[GGA-PBE] sodium bismuth sulfide Na₃BiS₃ (R3c): calculated band gap = 2.59 eV
[r2SCAN+U] zinc-blende CoO (F-43m): volume = 11.9 Å³/atom; vs expt.: CoO (Fm-3m): volume 9.68 Å³/atom (diffraction)